Simulation summary

PET-OMAD-S (machine-learned potential) run on Pb₂SeTe₂Zn in P3m1, at 3 GPa finished: bulk modulus = 62 GPa
HSE06@PBE run on S₂SnZn in R3m, -2.4% (0001) biaxial strain finished: calculated band gap = 1.66 eV
MACE-MPA-0+D3(BJ) (machine-learned potential) run on Br₆K₂Se in Fm3̄m, uniaxial strain ∥ [111]: +2% finished: energy relative to the unstrained cell = 1.037 meV/atom, uniaxial stress, positive in tension = 0.502 GPa
GGA-PBE run on C₅Ta₃VW in R3m finished: volume = 10.7 Å³/atom
optB88-vdW run on CdS₃Se₃Zn₅ in P3m1, [11̄00], [112̄0] shear strain component = +2.25% finished: hole mass (harmonic mean over directions) = 0.317 m_e
PET-OMAD-S (machine-learned potential) run on BiGaPSb in Pmm2 (remark: without LO-TO splitting) finished: highest zone-center phonon frequency = 295 cm-1
GFN1-xTB (tight binding) run on hcp Ru in P6₃/mmc, -0.8% (101̄0) biaxial strain finished: volume = 13.9 Å³/atom; vs experiment: unstrained Ru (P63/mmc): volume 13.55 Å³/atom (diffraction)
r²SCAN run on NiPtSi₂ in Pmn2₁, +1.6% (100) biaxial strain finished: calculated band gap = 0.00 eV